Calculated properties

PdSe (P63/mmc); WC; mean atomic volume: 18.0 Å^3/atom [measured: PdSe (P42/mbc): volume = 19.50 Å³/atom (153 K, diffraction)]
AgCuS (Cmcm), +2.4% uniaxial strain along [100]; DFT (PBEsol); mean atomic volume: 17.6 Å^3/atom [measured: unstrained AgCuS (Cmcm): volume = 18.00 Å³/atom (diffraction)]
zincblende gallium bismuthide, -0.8% uniaxial strain parallel to [001]; DFT (r2SCAN); mean atomic volume: 32.0 Å^3/atom
Ga2PAs (P3m1), +2.4% biaxial strain in the (0001) plane; GFN1-xTB (tight binding); mean atomic volume: 24.0 Å^3/atom
Mo₆AgS₈ (R-3); GFN1-xTB (tight binding); mean atomic volume: 19.1 Å^3/atom
HgAgBrI (P3m1), pressure: 1.5 GPa; PBE+D3(BJ); mean atomic volume: 27.8 Å^3/atom
ordered Ga₀.₅Al₀.₅As (Cm), -0.8% uniaxial strain parallel to [100]; DFT (PBEsol); mean atomic volume: 22.9 Å^3/atom
Ru3PtNi3Ge4 (P3m1), -0.75% biaxial strain in the (0001) plane; DFT (PBEsol); mean atomic volume: 13.6 Å^3/atom
Cd3Hg3Be5ZnS12 (P31m), -4.5% biaxial strain in the (0001) plane; MACE-MPA-0 (machine-learned potential); mean atomic volume: 19.2 Å^3/atom
ordered Hf₀.₄Ti₀.₆N (Immm), +1.6% isotropic strain within the (001) plane; DFT (r2SCAN); mean atomic volume: 10.6 Å^3/atom
ordered Sn₁.₅Ge₁.₅N₄ (C2), -0.5% uniaxial strain parallel to [100]; DFT (r2SCAN); mean atomic volume: 13.0 Å^3/atom
AuCoSn2 (P3m1); DFT (r2SCAN); mean atomic volume: 19.4 Å^3/atom